NaZnFe2(PO4)3 (P212121): calculated and measured properties

Volume: calculated: r²SCAN+U 12.3 Å³/atom | experiment: 12.41 Å³/atom (293 K, diffraction)